Computed values

Compound, Symmetry, Case, Functional, Remark, Result, experiment
ScZn2Te4(0001) surface, P-3m1, -, r2SCAN+rVV10, -, surface energy 0.2 J/m², -
Sc3AsTe, Pnma, -, DFT (r2SCAN), -, formation energy -1.2 eV per atom, -
Pd2S, P-3m1, -, DFT (r2SCAN), -, shear modulus 40 GPa; Young's modulus 109 GPa, -
W10Ti3C13(01-18) surface, R-3m, -, DFT (r2SCAN), -, surface energy 3.5 J/m², -
CrOCl, Pmmn, -, r2SCAN+U+rVV10, -, exfoliation energy 15.2 meV/Å², -
SnNi3N, Pm-3m, -, DFT (r2SCAN), -, net magnetic moment 0.0 μB per atom, -
ZnNiO2, R-3m, -, "HSE06 (on a learned potential's structures, which DFT didn't relax again where its forces were small, with any size correction from that potential's own relaxations, and in HSE06's lattice)", here with no correction for the supercell's size, "migration barrier for O by vacancies along the easiest path, by HSE06 1.66 eV", -
CdMg3S4, Pm-3m, -, G0W0 with spin-orbit coupling, -, computed band gap 1.9 eV, -
Zr5Sc2Li2N8, P3m1, -, DFT (PBEsol), -, density 5.91 g/cm³; energy above competing phases 29 meV/atom; states at Fermi level 0.18 per eV per atom, -
Y2Ni2O7, Fd-3m, -, DFT (r2SCAN), -, shear modulus 116 GPa; Young's modulus 294 GPa, -
LaTiSbO6, P2/m, -, DFT (r2SCAN), -, shear modulus 47 GPa; Young's modulus 126 GPa, -
Mn5GeB2, I4/mcm, -, DFT (r2SCAN), -, net magnetic moment 1.3 μB per atom, -
Cd2ZnTeSe2, P3m1, -, r2SCAN+rVV10, -, density 5.63 g/cm³; energy above competing phases 21 meV/atom; cohesive energy 2.71 eV/atom, -
BaSr2AgCdS3F3, P-4m2, -, DFT (r2SCAN), -, computed band gap 1.9 eV, -
CdAgBa3S3F3(021) surface, C222, -, DFT (r2SCAN), -, surface energy 0.6 J/m², -
HfRuTe, F-43m, (100) surface, r2SCAN+rVV10, -, surface energy 2.0 J/m², -
Nb4Ca3CsO13, Pmc21, -, DFT (r2SCAN), -, formation energy -3.1 eV per atom, -
ZnS, R3m, -, DFT (r2SCAN), -, volume 20 Å³ per atom, volume = 19.78 Å³/atom (diffraction)
NiMgPr4(331) surface, F-43m, no spin, DFT (r2SCAN), -, surface energy 1.0 J/m², -
TiIBr, R3m, -, HSE06+D3, -, volume 29 Å³ per atom, -
AlIr4Ti3, I4/mmm, -, DFT (r2SCAN), -, volume 15 Å³ per atom, -
(CH4)(S8)2, P-4, P substituting for S, "the study of a defect (r2SCAN+rVV10, along one configuration coordinate)", -, room-temperature width of the acceptor's emission band 0.29 eV; defect's Huang-Rhys factor 6.6, -
Al4TaTiNa2, P4/mmm, -, DFT (r2SCAN), -, formation energy -0.1 eV per atom, -
Sn2Pd2SmPr3O14, C2/m, -, DFT (r2SCAN), -, formation energy -2.4 eV per atom, -